With r²SCAN, we obtain for PtSiS (Pbca, No. 61) an enthalpy of formation of -0.80 eV atom⁻¹.
Calculations on PbYNa (P63/mmc, No. 194) with r²SCAN yield a magnetization M of 0.00 μB/atom.
Calculations on Co5U2B4 (Fmmm, No. 69) with r²SCAN yield a maximum atomic magnetic moment μ_max of 1.11 μB, a magnetic polarization J of 0.41 T, an absolute value of the spin polarization at EF of 45 % and a lowest energy among non-FM spin configurations, referenced to FM of 11 meV per magnetic atom.
Calculations on MoMgO4 (C2/m, No. 12) with PBE yield a mass density of 2.58 g/cm^3, a decomposition energy ΔEd (compound minus competing phases) of -30 meV per atom and a cohesive energy (E_coh) of 5.72 eV atom⁻¹.
Calculations on TiFeLiO4 (Cm, No. 8) with r2SCAN+U (remark: the magnetic order is undecided) yield a lowest energy among non-FM spin configurations, referenced to FM of -76 meV per magnetic atom.
With r2SCAN+rVV10, we obtain for BeNaN (P42/mmc, No. 131) a theoretical E_gap of 0.30 eV.
With optB86b-vdW, we obtain for InIrHfMg (F-43m, No. 216) a theoretical minimum direct energy gap of 1.16 eV.
With HSEsol, we obtain for ZnLi2SiSe4 (I-4, No. 82) a theoretical E_gap of 3.67 eV.
Calculations on TbAu2Ga7 (I4/mmm) with r²SCAN yield a cell volume per atom of 19.0 Å^3/atom.
In experiments on Cu2BaS2 (Pnma), the volume is 19.67 Å³/atom (diffraction). Calculations on Cu2BaS2 (Pnma, No. 62) with PBE yield a cell volume per atom of 19.6 Å^3/atom.
With r2SCAN+rVV10, we obtain for NiK2P2 (Cmcm, No. 63) a mass density of 2.77 g/cm^3, a decomposition energy ΔEd (compound minus competing phases) of -31 meV per atom and a cohesive energy (E_coh) of 3.35 eV atom⁻¹.
With r2SCAN+U, we obtain for CrF3 (Pnma, No. 62) a magnetization M of 0.00 μB/atom.